Simulation summary

CsCl-type CsI was studied in DFT-LDA, where its Voigt-Reuss-Hill Poisson ratio ν_VRH equals 0.252, its polycrystalline longitudinal elastic wave velocity vl equals 2.459 km/s, its transverse sound velocity vt of the polycrystalline aggregate equals 1.417 km/s and its ΘD (elastic) equals 134.2 K. Experiment gives CsI (Pm-3m) a Poisson's ratio of 0.26 (CsCl type), a longitudinal speed of sound of 2.225 km/s (CsCl type, 286 K, Hill average of single-crystal elastic constants, ultrasonic pulse), a transverse speed of sound of 1.276 km/s (CsCl type, 286 K, Hill average from single-crystal constants, ultrasonic pulse) and a Debye temperature of 120 K (CsCl type, calorimetric).
Within GGA-PBEsol, CuAgI2 in P-4m2 is found to have a ΘD (elastic) of 142.5 K.
2H-SiC was studied in GGA-PBEsol, where its atomic volume equals 10.3 Å^3/atom. In the lab, SiC (P63mc) shows a volume of 10.34 Å³/atom (diffraction).
Ru3Cu in P-6m2 was studied in MACE-MPA-0 (machine-learned potential) (remark: without LO-TO splitting), where its ω_max(Γ) equals 210 1/cm.